When a (100)-oriented surface of HoRu₂Si₂ (#139) (4.1 Å thick film) is calculated with HSE06, the calculated band gap E_g is 0.00 eV.

When a (100)-oriented surface of CaPdAuAg (#119) (6.3 Å thick film) is calculated with HSE06, the calculated band gap E_g is 0.00 eV.

We ran r2SCAN on a (110)-oriented surface of CaPtP (#198) (8.7 Å thick film) and found that its calculated band gap E_g is 0.00 eV.

We ran HSE06 on a (001)-oriented surface of scheelite dysprosium orthovanadate (5.6 Å thick film) and found that its calculated band gap E_g is 4.79 eV. In the lab, bulk DyVO4 (I41/amd) shows a band gap of 3.72 eV (powder, diffuse reflectance).

We ran HSE12+SOC on CsPdCl₃ (#72) and found that its calculated band gap E_g is 3.73 eV.

When a (100)-oriented surface of Pb₂HgS₃ (#12) (18.0 Å thick film) is calculated with PBEsol, the calculated band gap E_g is 0.39 eV.

When BeAg₂SiSe₄ (#82) is calculated with GW (G0W0 from r2SCAN), the calculated band gap E_g is 2.53 eV.

When a (110)-oriented surface of TiV₄Pt₅ (#123) (7.6 Å thick film) is calculated with HSE06, the calculated band gap E_g is 0.00 eV.

When the (010) surface of Sr3Mg2Au3Sn (Amm2) (13.5 Å film) is calculated with HSE03, the calculated band gap E_g is 0.00 eV.

We ran r2SCAN on a (100)-oriented surface of germanium(II) selenide (#44) (11.3 Å thick film) and found that its calculated band gap E_g is 1.02 eV. When bulk GeSe (Pnma) is measured, the band gap is 1.0 eV (single crystal, optical absorption).

We ran HISS on a (010)-oriented surface of K₂CdO₂ (#60) (6.1 Å thick film) (remark: doubtful: the cells may differ in a second way, such as a distortion that only some of them made, so their differences needn't come from the stated change) and found that its calculated band gap E_g is 2.07 eV.

We ran HISS on a (100)-oriented surface of Ba₆Mg₅Ag (#65) (9.0 Å thick film) and found that its calculated band gap E_g is 0.00 eV.